Computed values

Within PBE0, AsPSe8Y2 (C2, No. 5) is found to have a calculated direct band gap of 2.239 eV.

Within optPBE-vdW, CuKO (I4/mmm, No. 139) is found to have a calculated direct band gap of 1.453 eV.

Within r2SCAN+D3(BJ), 3R-WS2 (R3m) (+2.4% biaxial strain in the (0001) plane, other dimensions held) is found to have a calculated direct band gap of 1.655 eV. Measurements on unstrained WS2 (3R, R3m) find a smallest direct gap of 2.06 eV (77 K, A exciton transition energy, exciton binding not added).

Within DSH, BiNa2O6Ta (Fm-3m, No. 225) is found to have a calculated direct band gap of 3.438 eV.

Cd3O4Zn (P-43m, No. 215) was studied in LAK, where its calculated direct band gap equals 0.368 eV. Experimentally, Cd3O4Zn (alloy, Fm-3m) has an optical gap of 2.8 eV.

MgCdZnO3 (P63mc) was studied in N12-SX, where its calculated direct band gap equals 2.199 eV.

Within r²SCAN, BrCl2Cs2Cu2I (Amm2, No. 38) (uniaxial [001] strain of +1.5%) is found to have a calculated direct band gap of 2.113 eV.

Ba6ZrO8 (Fm-3m) was studied in HSEsol, where its calculated direct band gap equals 3.956 eV.